First-principles data

KLaS2 [#166], at 1.5 GPa / DFT-PBEsol / volume: 27.2 Å³ per atom [expt.: KLaS2 (R-3m) at ambient pressure: volume 28.79 Å³/atom (300 K, diffraction)]
hcp Cd, at 1 GPa / PET-OMat-S (machine-learned potential) / volume: 22.1 Å³ per atom [expt.: Cd (P63/mmc) at ambient pressure: volume 21.59 Å³/atom (diffraction)]
PtS [#131], -0.5% uniaxial strain along [001] / DFT-PBEsol / volume: 18.3 Å³ per atom [expt.: unstrained PtS (P42/mmc): volume 18.36 Å³/atom (diffraction)]
Li2IrGa [#216] / PET-OMAD-S (machine-learned potential) / volume: 12.9 Å³ per atom [expt.: Li2IrGa (Fm-3m): volume 13.77 Å³/atom (diffraction)]